Computed values

With DSH, we obtain for Pb$_2$Cd$_3$STe$_4$ in R3m a computed energy gap of 1.86 eV.
Calculations on Ba$_2$RuRhGe$_2$ in P-4m2 (uniaxially strained by +1% along [100]) with vdW-DF-C09 yield a computed energy gap of 0.00 eV.
Calculations on RbHgAlF$_6$ in P312 (with the lattice vectors of RbHgGaF$_6$) with N12 yield a computed energy gap of 3.53 eV.
Experimentally, Na2SrSnS4 (R3c) has a band gap of 3.12 eV (powder, optical absorption edge). With HSEsol, we obtain for Na$_2$SrSnS$_4$ in I-42m a computed energy gap of 3.09 eV.
In experiments on FePt (P4/mmm), the band gap is 0 eV (metallic, no gap). With HSE06, we obtain for FePt in Pmma a computed energy gap of 0.00 eV.
With HSE06, we obtain for Ba$_2$GaSi$_5$In$_2$ in Amm2 a computed energy gap of 0.00 eV.
With HSE06, we obtain for YScB4 in Immm a computed energy gap of 0.00 eV.
With HISS+SOC, we obtain for Ta$_2$Ru$_2$PtCo$_3$ in C2/m a computed energy gap of 0.00 eV.
Calculations on Ba2SrS3 in P-3m1 with HSE06 yield a computed energy gap of 3.17 eV.
Calculations on CuMn$_2$InS$_4$ in I-42m with r2SCAN+rVV10 yield a computed energy gap of 1.54 eV.
Calculations on ScInTeS$_5$ in P1 with HSE06 yield a computed energy gap of 2.65 eV.
With HSE06, we obtain for Cu$_2$Ga$_2$STe$_3$ in C2 ((001) plane strained biaxially by +2%, remaining dimensions unchanged) a computed energy gap of 1.25 eV.